Calculated properties

| compound | symmetry | system | functional | result | expt. |
|---|---|---|---|---|---|
| ordered WS1.75Se0.25 | #156 | shear strain of +3.6% between the [1-100] and [0001] directions | PBE+D3(BJ) | hole eff. mass (directional harmonic avg.) 0.822 m0; E(ε) − E(0) 1.527 meV/atom; shear stress σs 0.732 GPa | - |
| L12 Cu3Pt | - | - | PBE | density of electronic states g(E) within roughly 0.2 eV on either side of the Fermi level 0.444 states/eV per atom; isotropic shear modulus μ (Hill approximation) 53.78 GPa; polycrystalline Young's modulus (Hill) 145.7 GPa; C11 209.0 GPa; C12 145.8 GPa; C44 76.80 GPa | - |
| rock-salt ZrN | Fm-3m | - | WC | volume per atom 11.9 Å³/atom | volume = 11.99 Å³/atom (diffraction) |
| In3PAsSb | #8 | - | PBE | ⟨dNN⟩ (In site, 4-fold coordination) 2.711 Å | - |
| ScYN2 | P4/mmm | - | PBE | enthalpy of formation -1.74 eV atom⁻¹ | - |
| intermetallic Ti2CuAl | #123 | +1% isotropic strain within the (001) plane | PBE | density of electronic states g(E) within roughly 0.2 eV on either side of the Fermi level 1.008 states/eV per atom | - |
| Nb2GeAs | P63/mmc | - | PBE | density of electronic states g(E) within roughly 0.2 eV on either side of the Fermi level 0.544 states/eV per atom | - |
| TiHfGeSi3 | #5 | shear strain of +4.5% between the [001] and [010] directions | PET-OMat-S (machine-learned potential) | E(ε) − E(0) 6.951 meV/atom; shear stress σs 3.156 GPa | - |